DFT results

Ca1 Sn2 Te3 (space group Immm) / LDA / mean atomic volume: 31 Å³ per atom
Ru1 Si2 Ti2 (space group Immm) / TM / mean atomic volume: 15 Å³ per atom
Ca1 Cu4 P2 (space group R-3m) / r2SCAN / mean atomic volume: 15 Å³ per atom
Zn2ScPd2 (space group C2/m) / r2SCAN+SOC / mean atomic volume: 16 Å³ per atom
Ga3 In2 Sb5 (space group I-4m2) / PBEsol / mean atomic volume: 31 Å³ per atom
Cd5 S2 Se3 (space group R3m) / BLYP+D3 / mean atomic volume: 27 Å³ per atom
Br1 Lu3 O4 (space group P4/mmm) / PBEsol / mean atomic volume: 16 Å³ per atom
Ga1 Hf1 Rh1 Ru1 (space group F-43m), +4.5% biaxial strain in the (001) plane / HSE06 / mean atomic volume: 16 Å³ per atom
Ba1 P1 Sc1 (space group P4/nmm) / MACE-MPA-0 (machine-learned potential) / mean atomic volume: 32 Å³ per atom
Y3InSc4Te4 (space group I4mm) / PET-OMAD-S (machine-learned potential) / mean atomic volume: 25 Å³ per atom
C1 N3 Ta4 (space group Pm) / HISS+SOC / mean atomic volume: 12 Å³ per atom
Ga1 O4 V1 (space group Cmcm) / PET-MAD-S 1.6+D3(BJ) (machine-learned potential) / mean atomic volume: 11 Å³ per atom
SbS2 (space group C2/m), +1% biaxial strain in the (001) plane / HSE06+D3(BJ) / mean atomic volume: 22 Å³ per atom
Co2 Fe1 Ni1 Zr8 (space group P422) / HISS+SOC / mean atomic volume: 18 Å³ per atom
F2 Mg1 (space group Fd-3m) / r2SCAN / mean atomic volume: 26 Å³ per atom [experimental value: F2 Mg1 (P42/mnm): volume 10.88 Å³/atom (diffraction)]
Hf1 Se2 Te2 Ti1 (space group Pm), +0.5% biaxial strain in the (100) plane / r2SCAN+D3(BJ) / mean atomic volume: 26 Å³ per atom
Se1 Zn1, +1% biaxial strain in the (110) plane / Stillinger-Weber (force field) / mean atomic volume: 23 Å³ per atom [experimental value: unstrained Se1 Zn1 (F-43m): volume 22.76 Å³/atom (diffraction)]
Ca4 Se5 Sn2 Te1 (space group C2/m) / HSE06 / mean atomic volume: 28 Å³ per atom
Mo1 P1 Ru1 (space group P-62m) / HSE06 / mean atomic volume: 13 Å³ per atom
Ag1 F1 Pb1 Te1 (space group P4/nmm), at 3 GPa / SevenNet-l3i5 (machine-learned potential) / mean atomic volume: 22 Å³ per atom
Cd1 Hg4 Se8 Zn3 (space group R3m) / PET-OMat-S (machine-learned potential) / mean atomic volume: 28 Å³ per atom
C8 Ca3 Mg1 (space group Immm) / r2SCAN / mean atomic volume: 16 Å³ per atom
Ba1 Ir2 Sb2 (space group I4/mmm) / LDA / mean atomic volume: 24 Å³ per atom
Ti6N (space group P-31m) / optB88-vdW / mean atomic volume: 15 Å³ per atom